{"formula": "GaInAl2N4", "sg": "P2/m", "xc": "GW (G₀W₀@PBE)", "calculated VBM–CBM gap [eV]": 2.43}
{"formula": "CaCd2P2", "sg": "P-3m1", "case": "+1.6% uniaxial strain along [11-20], other dimensions held", "xc": "HSE06@PBE", "calculated VBM–CBM gap [eV]": 1.59, "experimental value": "unstrained CaCd2P2 (P-3m1): band gap 1.58 eV (powder, photoluminescence)"}